Calculated properties

According to PBEsol, a (101)-oriented surface of Hf$_{3}$Si$_{2}$ in P4/mbm, no. 127 (8.0 Å thick film) has a theoretical band gap of 0.0 eV.
According to LDA, a neutral Cu interstitial in GaAl6P7 in R3 (28-atom cell, from the pure elements) (remark: doubtful: it includes the strain energy of another functional's geometry) has an E$_{f}$ of 1.7 eV.
According to PBEsol, a (10-10)-oriented surface of SnCuCa in P-62m, no. 189 (6.4 Å thick film) has an E$_{surf}$ of 1.0 J m⁻².
According to r2SCAN, a film with its surfaces parallel to the (100) planes of Ga$_{2}$Ni$_{2}$Ca (ca. 8 Å thick, outermost calcium exchanged for strontium) has an electronic DOS in a window of about ±0.2 eV centered on the Fermi energy of 0.566 states/eV per atom.
At the PBEsol level, a palladium-on-silicon substitution in orthorhombic zinc silicon nitride (1 of 8 replaced) shows a total spin moment m$_{s}$ of the cell of 2 μ_B and a max. atomic spin moment m$_{s}$ of 0.636 μ_B.
At the HSE06 level, Bi substituting for Cd (next to 2 S and 2 Se) in Cd4S3Se in P-4m2 (1 in 16) shows a theoretical largest spacing between adjacent energy levels near the Fermi level of 1.622 eV and a theoretical energy separation between the highest filled and lowest empty states of 0.000 eV.
According to r2SCAN, TiIr5 in Cmmm has a cell parameter a of 3.839 angstrom, a lattice constant b of 11.61 angstrom and a c-axis lattice parameter of 3.845 angstrom.
According to HSE06, a (11-20)-oriented surface of SnY$_{2}$N in P6$_{3}$/mmc, no. 194 (8.7 Å thick film) has an electronic DOS in a window of about ±0.2 eV centered on the Fermi energy of 0.453 states/eV per atom.
According to r2SCAN, a (100)-oriented surface of SrZnO$_{2}$ (strontium zincate) in Pnma, no. 62 (11.6 Å thick film) (remark: doubtful: the cells may differ in a second way, such as a distortion that only some of them made, so their differences needn't come from the stated change) has an electron affinity (EA) of 3.7 eV.
According to LDA, a bismuth-on-tellurium substitution (next to 4 Y) in Y$_{2}$SrTe$_{4}$ in Cmcm, no. 63 (1 of 16 replaced) (remark: doubtful: the moment doesn't fit the electron count, so bands are partly filled on this k-mesh) has a total spin moment m$_{s}$ of the cell of 0.663 μ_B and a max. atomic spin moment m$_{s}$ of 0.122 μ_B.
At the r2SCAN level, Nb$_{9}$Te$_{16}$Se$_{2}$ in Cm, no. 8 (pair in the middle configuration) shows an electronic DOS in a window of about ±0.4 eV centered on the Fermi energy of 0.443 states/eV per atom and an energy change ΔE on forming the pair from isolated defects of 0.229 eV.
At the r2SCAN level, a silicon-on-gallium substitution (site 2 of 3) in AlGa$_{3}$Sr$_{2}$ in P-6m2, no. 187 (1 of 12 replaced) shows an electronic DOS in a window of about ±0.4 eV centered on the Fermi energy of 0.381 states/eV per atom.
According to HSE06, a (11-20)-oriented surface of SnInSb in R3m, no. 160 (6.3 Å thick film) (remark: doubtful: it includes the strain energy of another functional's geometry) has an E$_{surf}$ of 0.3 J m⁻².
According to r2SCAN, a neutral phosphorus vacancy (site 1 of 2) in In$_{5}$P$_{2}$Sb$_{3}$ in Cm, no. 8 (cell size N$_{atoms}$ = 40) (remark: doubtful) has a total spin moment m$_{s}$ of the cell of 0.307 μ_B and a max. atomic spin moment m$_{s}$ of 0.023 μ_B.
At the HSE06 level, a (0001)-oriented surface of rhombohedral diindium trioxide (9.7 Å thick film) shows a theoretical band gap of 2.9 eV. In the lab, bulk In2O3 (rhombohedral (corundum-type), from the matched diffraction card and hexagonal indexing, R-3c) shows an optical gap of 3.08 eV (powder, UV-visible absorption).
At the HISS level, a chlorine-on-sulfur substitution (next to 3 In and 1 Mg) in In$_{4}$MnMgS$_{8}$ in R3m, no. 160 (1 of 16 replaced) (remark: not the ground state; doubtful: the moment doesn't fit the electron count, so bands are partly filled on this k-mesh) shows a theoretical largest spacing between adjacent energy levels near the Fermi level of 1.505 eV, a theoretical energy separation between the highest filled and lowest empty states of 0.000 eV, a total spin moment m$_{s}$ of the cell of 10 μ_B and a max. atomic spin moment m$_{s}$ of 4.612 μ_B.